According to HSE06, Ti2La2O7 (Cmc2_1) ([010], [100] shear strain component = +1.2%) has a calculated smallest direct gap of 4.591 eV. Experimentally, unstrained Ti2La2O7 (monoclinic perovskite, P21) has a band gap of 3.8 eV.

According to PBE, kalsilite (KAlSiO4) (P63) has a hole mass (harmonic mean over directions) of 2.027 m_e.

At the PBEsol level, GaInO3 (R3c) (under biaxial strain of +2% in the (10-10) plane) shows a calculated smallest direct gap of 1.519 eV. In the lab, unstrained GaInO3 (β-Ga2O3 type, C2/m) shows a band gap of 3.3 eV (approximate).

According to MACE-MPA-0 (machine-learned potential), SnCo6GeSi (P-6) has a bulk modulus of 155 GPa.

According to EAM (force field), α-Zr (P63/mmc) has an energy relative to the bcc structure of -51.71 meV/atom.

At the GW (G₀W₀@PBE) level, Na2As2SnS6 (P-3) shows a calculated band gap of 1.75 eV.

According to LDA, ordered Sc0.5In0.25Ga0.125Al0.125N (Cm) (+4.5% [010] uniaxial strain) has a mean electron mass of 0.43 electron masses.

At the r2SCAN level, a two-dimensional crystal of SnSb2Se2Te2 (uniaxial Δa/a0 = +3.2% at fixed transverse dimensions, with a the shortest lattice vector) (remark: doubtful) shows an electron affinity of 4.56 eV.

At the r2SCAN level, ordered Ge0.8Sn0.2Se0.2Te0.8 (R3m) (remark: doubtful: it includes the strain energy of another functional's geometry) shows an energy of formation of -0.09 eV per atom.

According to PBE, ordered AlP0.75As0.25 (R3m) ([1-100], [0001] shear strain component = +6.75%) has a static permittivity of 10.8.

At the MACE-MPA-0 (machine-learned potential) level, La2RuAlO6 (P4/mmm) shows an elastic constant C44 of 42.72 GPa, a Poisson's ratio (Hill average) of 0.356, a longitudinal speed of sound in a polycrystal of 6.495 km/s, a transverse speed of sound in a polycrystal of 3.074 km/s and an elastic Debye temperature of 451.0 K.

At the PBE level, ordered In0.25Sc0.75N (Pmm2) (remark: doubtful) shows a mean electron mass of 0.39 electron masses.

According to r2SCAN, ordered Hf0.5Ti0.5B (Pmn2_1) has a volume of 11.8 Å³ per atom.

At the GLLB-SC level, matlockite (PbFCl) (P4/nmm) (pressurized to 2 GPa) shows a hole mass (harmonic mean over directions) of 0.916 m_e.

At the rev-vdW-DF2 level, AlCoLa2O6 (P4/mmm) shows a net moment of 0.05 μB per atom.

At the HSE06@PBE level, 4H-ZnS (under biaxial strain of +3% in the (0001) plane) shows a calculated band gap of 3.02 eV. In the lab, unstrained ZnS (4H, P63mc) shows a band gap of 3.85 eV.

According to PET-OMAD-S (machine-learned potential), SiSeI2 (C2/m) (remark: doubtful: it includes the strain energy of another functional's geometry) has an energy of formation of -0.06 eV per atom.

At the PBE+D3(BJ) level, VMo3S7Se (Cm) shows a shortest distance from Se to its first shell of neighbours of 2.469 Å and a longest distance from Se to its first shell of neighbours of 2.515 Å.

According to r2SCAN, zinc-blende GaN (F-43m) has a volume of 11.7 Å³ per atom. As measured, GaN (P63mc) has a volume of 11.52 Å³/atom (diffraction).

According to PET-MAD-S 1.6 (machine-learned potential), HfCd2Li4GeS8 (Pm) (pressurized to 0.5 GPa) has a volume of 21.8 Å³ per atom.

At the rev-vdW-DF2 level, Ge2BiGaSe5 (P3m1) shows a volume of 24.0 Å³ per atom.

At the PET-MAD-S 1.6 (machine-learned potential) level, TaSiC2 (P3m1) shows a shear modulus (Hill average) of 112.1 GPa, a Young's modulus (Hill average) of 285.2 GPa, an elastic constant C11 of 367.5 GPa, an elastic constant C12 of 90.31 GPa, an elastic constant C13 of 138.2 GPa and an elastic constant C33 of 422.0 GPa.

According to SevenNet-0 (machine-learned potential), NiAs-type FeTe (initial structure: Pnma) has an energy relative to the P63/mmc structure of 0.00 meV/atom.

According to revPBE, WMo (Cmme) has a density of states within about 0.2 eV of the Fermi level of 0.552 states/eV per atom and a mean Fermi velocity of 7.213 10⁵ m/s.